Simulation summary

In2SiS [No. 166] was studied in r2SCAN+SOC, where its volume equals 21.8 Å³/atom. Within GGA-PBEsol, Ga3Al3InP4Sb3 [No. 8] (-3% biaxial strain in the (001) plane) is found to have a volume of 23.4 Å³/atom. Ge2Bi2S2Te3 [No. 160] was studied in rev-vdW-DF2, where its volume equals 29.6 Å³/atom. NiMoTi4 [No. 123] was studied in HSE03, where its volume equals 15.3 Å³/atom. Cd4SSeTe2 [Cm] was studied in GGA-PBEsol, where its volume equals 30.1 Å³/atom. Within r2SCAN+SOC, Mg2ScAu [F-43m] is found to have a volume of 19.0 Å³/atom. RbNa5P2 [P3m1] was studied in HSE, where its volume equals 27.0 Å³/atom. Within r2SCAN+SOC, CaBi [P63/mmc] is found to have a volume of 34.7 Å³/atom. TiP-type ZrAs [P63/mmc] (started as P63/mmc) was studied in MS1, where its volume equals 20.3 Å³/atom. Measurements on ZrAs (P63/mmc) find a volume of 20.16 Å³/atom (diffraction). Within HSE, Fe2RuIrSr2Si4 [No. 21] is found to have a volume of 17.8 Å³/atom. Si4GeSn3 [P2] was studied in PET-OMat-S (machine-learned potential), where its volume equals 26.2 Å³/atom. TiZr2Zn [No. 123] was studied in GGA-PBEsol (remark: doubtful: it relaxed to a cell whose proportions differ from the given one's by over 8%), where its volume equals 18.8 Å³/atom. Al3Au2PtTi2Hf [No. 38] was studied in r2SCAN+SOC, where its volume equals 16.9 Å³/atom. GaInAsSb [No. 31] was studied in GGA-PBEsol, where its volume equals 28.2 Å³/atom. Within r2SCAN+D4, HgO [P3221] (+2.4% uniaxial strain along [0001]) is found to have a volume of 16.5 Å³/atom. Measurements on unstrained HgO (Imm2) find a volume of 16.13 Å³/atom (diffraction). CuLi4NCl2 [No. 71] was studied in HSE, where its volume equals 15.6 Å³/atom. Within DFT-LDA, Ta2WTi [Fm-3m] is found to have a volume of 16.3 Å³/atom. AgAsSnS4 [No. 74] was studied in PET-OMAD-S (machine-learned potential), where its volume equals 21.6 Å³/atom. Within vdW-DF-cx, LaRhSn3 [I4mm] is found to have a volume of 25.0 Å³/atom. Within HSE12, AlPtNb [No. 216] is found to have a volume of 18.0 Å³/atom. Hg3PbTe4 [No. 215] was studied in HSE, where its volume equals 38.5 Å³/atom. Within AM05, Zn3AuMg2 [No. 166] is found to have a volume of 16.4 Å³/atom. Within r²SCAN, gupeiite (triiron silicide) is found to have a volume of 11.1 Å³/atom. When it is measured, the volume is 11.34 Å³/atom (diffraction). AlAg4 [No. 71] was studied in optPBE-vdW, where its volume equals 17.5 Å³/atom.